According to SevenNet-0 (machine-learned potential), Bi₂Sr₂S₇ (#74) (remark: without LO-TO splitting) has a highest-frequency Γ mode without LO–TO splitting of 295 cm^-1.

At the MACE-MPA-0 (machine-learned potential) level, HfO₂ (#205) (using the RuO₂ cell parameters) (remark: without LO-TO splitting) shows a highest-frequency Γ mode without LO–TO splitting of 817 cm^-1. Measurements on unstrained HfO2 (P21/c) find a highest zone-centre phonon of 773 cm⁻¹ (Raman scattering).

According to PBEsol, InLuZn (P-62m) (remark: without LO-TO splitting) has a highest-frequency Γ mode without LO–TO splitting of 192 cm^-1.

At the PBEsol level, MgCd2ZnS4 (P-42m) (remark: without LO-TO splitting) shows a highest-frequency Γ mode without LO–TO splitting of 340 cm^-1.

At the PET-OMAD-S (machine-learned potential) level, Al₄PAs₂Sb (#111) (remark: without LO-TO splitting) shows a highest-frequency Γ mode without LO–TO splitting of 382 cm^-1.

At the PBEsol level, WV₄ (#166) (at 12 gigapascals) (remark: without LO-TO splitting) shows a highest-frequency Γ mode without LO–TO splitting of 294 cm^-1.

According to r2SCAN, ZnCdSeTe (#24) (at 6 gigapascals) (remark: without LO-TO splitting) has a highest-frequency Γ mode without LO–TO splitting of 237 cm^-1.

According to PET-MAD-S 1.6+D3(BJ) (machine-learned potential), ZnAgLiSiSe₄ (#82) (remark: without LO-TO splitting) has a highest-frequency Γ mode without LO–TO splitting of 430 cm^-1.

At the PET-OMat-S (machine-learned potential) level, Ag₂SrSe₂ (#139) (remark: without LO-TO splitting) shows a highest-frequency Γ mode without LO–TO splitting of 159 cm^-1.

At the PBEsol level, AlRuMo₂ (#99) (remark: without LO-TO splitting) shows a highest-frequency Γ mode without LO–TO splitting of 337 cm^-1.

According to vdW-DF2, SnSrSeO₆ (#149) (remark: without LO-TO splitting) has a highest-frequency Γ mode without LO–TO splitting of 603 cm^-1.

According to r2SCAN+D3(BJ), Y₃Ge₂ (#166) (remark: without LO-TO splitting) has a highest-frequency Γ mode without LO–TO splitting of 193 cm^-1.

At the r2SCAN level, In₂CuAgS₄ (#121) (remark: without LO-TO splitting) shows a highest-frequency Γ mode without LO–TO splitting of 325 cm^-1.

According to HSE06, GaIn₂Hf (#119) (using the HfIn₂Al cell parameters) (remark: without LO-TO splitting) has a highest-frequency Γ mode without LO–TO splitting of 177 cm^-1.

At the r2SCAN level, NiFe₂W (#123) (at 2.5 gigapascals) (remark: without LO-TO splitting) shows a highest-frequency Γ mode without LO–TO splitting of 284 cm^-1.

At the r2SCAN level, La₂CaGeN (#123) (remark: without LO-TO splitting) shows a highest-frequency Γ mode without LO–TO splitting of 338 cm^-1.

At the rVV10 level, Ga₂In₂Se₃Te (#8) (remark: without LO-TO splitting) shows a highest-frequency Γ mode without LO–TO splitting of 259 cm^-1.

According to PBEsol, emplectite (BiCuS₂) (remark: without LO-TO splitting) has a highest-frequency Γ mode without LO–TO splitting of 324 cm^-1.

At the r2SCAN level, RhCaO₆I (#149) (using the BaRhO₆I cell parameters) (remark: without LO-TO splitting) shows a highest-frequency Γ mode without LO–TO splitting of 603 cm^-1.

According to r2SCAN, InAg₂ScO₄ (#164) (remark: without LO-TO splitting) has a highest-frequency Γ mode without LO–TO splitting of 663 cm^-1.

At the BLYP level, Rb₂SeBr₄ (#139) (remark: without LO-TO splitting) shows a highest-frequency Γ mode without LO–TO splitting of 155 cm^-1.

At the PBEsol level, TiNb2Mo3 (P4/mmm) (remark: without LO-TO splitting) shows a highest-frequency Γ mode without LO–TO splitting of 275 cm^-1.

According to SG4, CuPt₂W (#123) (remark: without LO-TO splitting) has a highest-frequency Γ mode without LO–TO splitting of 224 cm^-1.

At the r2SCAN level, Cs2RbRhF6 (R-3) (remark: without LO-TO splitting) shows a highest-frequency Γ mode without LO–TO splitting of 541 cm^-1.

According to r2SCAN, Ta₄N₃ (#139) (+0.8% uniaxial deformation along [001]) (remark: without LO-TO splitting) has a highest-frequency Γ mode without LO–TO splitting of 613 cm^-1.

According to MACE-MPA-0 (machine-learned potential), Sn₂ZnCdAs₄ (#82) (at 4.5 gigapascals) (remark: without LO-TO splitting) has a highest-frequency Γ mode without LO–TO splitting of 247 cm^-1.

According to PBEsol, BaLaNi2P2 (P-3m1) (on the lattice of BaLaNi2As2) (remark: without LO-TO splitting) has a highest-frequency Γ mode without LO–TO splitting of 249 cm^-1.

According to PBEsol, AlGaB₂N₄ (#6) (remark: without LO-TO splitting) has a highest-frequency Γ mode without LO–TO splitting of 1010 cm^-1.

According to r2SCAN, TiHfSi₂S₈ (#119) (-2.25% uniaxial deformation along [100]) (remark: without LO-TO splitting) has a highest-frequency Γ mode without LO–TO splitting of 610 cm^-1.

According to PET-OMat-S (machine-learned potential), MgBaC₂O₆ (#148) (remark: without LO-TO splitting) has a highest-frequency Γ mode without LO–TO splitting of 1412 cm^-1.

At the PET-MAD-S 1.6 (machine-learned potential) level, Pb₃GeS₄ (#166) (remark: without LO-TO splitting) shows a highest-frequency Γ mode without LO–TO splitting of 255 cm^-1.

At the PBEsol level, orthorhombic perovskite InYO₃ (+1.6% (010) biaxial strain) (remark: without LO-TO splitting) shows a highest-frequency Γ mode without LO–TO splitting of 582 cm^-1. Experiment gives unstrained InYO3 (P63cm) a highest zone-centre phonon of 611 cm⁻¹ (powder, 295 K, Raman).